Calculated properties

vdW-DF-C09 predicts that I (Fmmm) (under 2 GPa) has a DOS near E$_{F}$ (about ±0.4 eV) of 0.640 states/eV per atom.
PET-OMat-S (machine-learned potential) predicts that Pd (Fd-3m) has an isotropic shear modulus μ (Hill approximation) of 57.90 GPa, an isotropic Young's modulus in the Voigt–Reuss–Hill (VRH) scheme of 154.0 GPa, a C$_{11}$ of 210.7 GPa, a C$_{12}$ of 121.1 GPa, a C$_{44}$ of 68.74 GPa and an isotropic Poisson ratio (VRH) of 0.330. When Pd (Fm-3m) is measured, the shear modulus is 44.1 GPa (polycrystal, 293 K) and the Poisson's ratio is 0.39 (polycrystal, 295 K). When Pd (fcc, Fm-3m) is measured, the Young's modulus is 121 GPa (293 K, dynamic).
Tersoff (force field) predicts that SiO$_{2}$ (C2) (ε$_{biax}$ = +1% in the (001) plane) has a cell volume per atom of 18.9 Å^3/atom. In the lab, unstrained SiO2 (P3221) shows a volume of 12.55 Å³/atom (diffraction).
r2SCAN predicts that CaLaBi$_{2}$O$_{6}$ (Fm-3m) (at the lattice parameters of CaLaTi$_{2}$O$_{6}$) (remark: doubtful) has a DOS near E$_{F}$ (about ±0.2 eV) of 0.519 states/eV per atom.
PBE predicts that AuZn$_{2}$Ga$_{2}$ (Ccc2) (ε$_{biax}$ = -0.5% in the (010) plane) has a calculated band gap E$_{g}$ of 0.00 eV.
WC gives RuNi (P3m1) a magnetic moment per atom of 0.00 μ_B/atom.
rev-vdW-DF2 predicts that BaSnCO (P3m1) (on the lattice of PbSnCO) has a calculated minimum vertical band gap of 0.760 eV.
PBEsol predicts that Ti3C2 MXene (P63/mmc) (remark: doubtful) has a DOS near E$_{F}$ (about ±0.2 eV) of 0.290 states/eV per atom.